When AuNi4Nb (space group F-43m) is calculated with r2SCAN, the magnetization M is 0.00 Bohr magnetons per atom. We ran r2SCAN with independent particles and HSE06's gap, where absorption reaches 1 per μm on NbNaKOF5 (space group P4/nmm) and found that its photon energy at α = 1 × 10⁴ cm⁻¹ is 6.62 eV. We ran Meep, on r2SCAN on Al3MnTa2 (space group R-3m) and found that its polarization extinction ratio (PER) of the wire grid at 365 nm is 30.6 dB and its WGP transmission T (λ = 365 nm) is 65 %. When CuIn2Se4 (space group I-4) is calculated with G0W0 from r2SCAN, the G0W0 electron lifetime at 2 eV is 13.1 fs, the G0W0 electron inelastic mean free path at 2 eV is 4.0 nm, the G0W0 electron inelastic mean free path at 5 eV is 1.2 nm, the G0W0 hole lifetime at 2 eV is 1.1 fs and the inelastic scattering length of holes at 2 eV in the G0W0 approximation is 0.179 nm. We ran Boltzmann equation in r2SCAN, with In's mass set to 24.3 on In2Mg3S6 (space group C2/m) (temperature: 300, grain: 20, mass of: In, mass: 24.3) and found that its average lattice thermal conductivity at 300 K for a grain size of 20 nm (BTE, r2SCAN, atomic mass of one element modified) is 1.77 W/(m·K). As measured, ScCrO3 (Pnma) has an ordered moment of 2.7 μB (for Cr, at 1.5 K, by neutron diffraction, on a powder). When orthorhombic perovskite scandium chromite is calculated with r2SCAN+U, the maximum local magnetic moment is 2.36 Bohr magnetons, the Js is 0.00 T and the energy gain of the FM state over the most stable alternative spin configuration is -14 meV per magnetic atom. When sodalite-type Mg4P6N12S is calculated with r2SCAN, the compression modulus is 153 GPa. When PbTiB2O6 (space group R-3) is calculated with r2SCAN, the crystallographic density Dx is 5.42 g/cm^3, the decomposition energy ΔEd (compound minus competing phases) is 12 meV atom⁻¹ and the cohesive energy Ec is 6.27 eV/atom. When AlZn2CuSe4 (space group I-42m) is calculated with r2SCAN, the r2SCAN phonon thermal conductivity in the a direction at 300 K from Boltzmann transport theory is 8.21 W/(m·K), the lattice thermal conductivity along the b axis at 300 K (BTE, r2SCAN) is 8.21 W/(m·K), the lattice thermal conductivity along [001] at 300 K obtained by solving the BTE with r2SCAN force constants is 8.60 W/(m·K), the MFP below which phonons contribute 50% of κ_lat at 300 K (r²SCAN, BTE) is 155.5 nm, the direction-averaged phonon thermal conductivity of the isotopically pure crystal at 300 K from the Boltzmann transport equation with r2SCAN is 8.49 W/(m·K) and the Γ_4ph/Γ_total of heat-carrying phonons at 300 K (r2SCAN, BTE) is 14.4 %. We ran r2SCAN on ZnP (space group Pbca) and found that its largest principal value of the r2SCAN BTE lattice thermal conductivity tensor at 300 K is 5.84 W/(m·K). We ran r2SCAN on Hf3Sc (space group P6_3/mmc) and found that its formation energy from the elements is 0.01 eV/atom. When A15 GaMo3 (space group Pm-3n) is calculated with r2SCAN, the phonon-limited resistivity at 300 K along the most conductive direction (r2SCAN, with any spin-orbit correction) is 25.57 μΩ·cm. When Sc3SiSe2 (space group C2/c) is calculated with PBEsol, the square-wire resistivity ρ (w = 8 nm, T = 300 K) is 44.7 μΩ·cm. When Nb4SiC2 (space group Cmcm) is calculated with r2SCAN with the coupling to phonons, the γ (r2SCAN, with SOC correction if any) is 8.33 mJ/(mol K²). When Cd3Au (space group Pm-3m) is calculated with r2SCAN, the magnetization M is 0.00 Bohr magnetons per atom. When Ra3Cr2S6 (space group R-3c) is calculated with r2SCAN, the shear modulus of elasticity is 31 GPa and the modulus of elasticity in tension is 78 GPa.